{"formula": "hcp Rh", "sg": "P63/mmc", "case": "+1.6% uniaxial strain along [11-20]", "xc": "SCAN", "density of electronic states g(E) within roughly 0.2 eV on either side of the Fermi level [states/eV per atom]": 1.668}
{"formula": "C5Hf3Nb2", "sg": "I4/mmm", "xc": "PET-MAD-S 1.6 (machine-learned potential)", "bulk modulus B0 [GPa]": 245}
{"formula": "Cl8HfTi", "sg": "P2", "xc": "PBE", "remark": "doubtful: it includes the strain energy of another functional's geometry", "formation energy per atom [eV/atom]": -1.8}
{"formula": "NbO2", "case": "atomically thin sheet", "xc": "PBEsol", "lattice constant a [Å]": 2.946, "mean NN distance [Å]": 2.064, "thickness excluding van der Waals radii [Å]": 2.339, "distance from oxygen to the closest atom in its first coordination shell [Å]": 2.064, "d_max from O to its first coordination shell [Å]": 2.064}
{"formula": "BiGaO3", "sg": "Pm-3m", "xc": "MACE-MPA-0+D3(BJ) (machine-learned potential)", "mean atomic volume [Å^3/atom]": 12}
{"formula": "BN2Sc", "sg": "Cm", "case": "+0.8% (100) biaxial strain", "xc": "PBEsol", "d_max from N to its first coordination shell [Å]": 2.321, "strain component in the direction normal to (100) [%]": -0.478}
{"formula": "Ba2InSbSe5", "sg": "Cmc21", "case": "ε_biax = +3% in the (001) plane, all other strains zero", "xc": "LDA", "conduction-band effective mass [m_e]": 0.19}
{"formula": "Ga4Se3S", "sg": "P3m1", "case": "+5.4% shear strain between [11-20] and [0001]", "xc": "PBE+D3(BJ)", "directional harmonic mean hole mass ⟨1/mh*⟩⁻¹ [m_e]": 0.251, "strain-induced change in total energy [meV atom⁻¹]": 2.110, "τ [GPa]": 0.455}
{"formula": "Co2Fe5MnNi2", "sg": "P4/mmm", "case": "[100] axis strained uniaxially by -1%", "xc": "CHGNet 0.3.0 (machine-learned potential)", "strain-induced change in total energy [meV atom⁻¹]": -0.220, "uniaxial stress (tension positive) [GPa]": 0.560}
{"formula": "HfWSi", "sg": "P3m1", "xc": "PET-OMat-S (machine-learned potential)", "lowest optical-branch frequency at the BZ center (negative for an imaginary mode) [cm⁻¹]": 109.5}
{"formula": "pyrite-type P2Si", "experiment": "volume 15.36 Å³/atom (diffraction)", "xc": "PBE+D3", "mean atomic volume [Å^3/atom]": 16}
{"formula": "AlGaLu2O6", "sg": "Cm", "xc": "PBEsol", "conduction-band effective mass [m_e]": 0.36}
{"formula": "LiCaCrF6", "sg": "P-31c", "xc": "PBEsol", "net magnetic moment μ [μB/atom]": 0.3}
{"formula": "BN", "sg": "F-43m", "experiment": "BN (hexagonal (layered), P63/mmc): smallest direct gap 6.42 eV (film, 300 K, photocurrent excitation spectroscopy)", "xc": "AM05", "calculated smallest direct gap [eV]": 8.782}
{"formula": "MgO8Sc4Zn", "sg": "F-43m", "xc": "PBEsol", "lowest optical-branch frequency at the BZ center (negative for an imaginary mode) [cm⁻¹]": 117.9, "relative permittivity εr (electronic contribution, averaged over directions)": 4.281}
{"formula": "BCd2O6V", "sg": "R3", "case": "cell parameters taken from Mg2BVO6", "xc": "PBEsol", "conduction-band effective mass [m_e]": 1.13}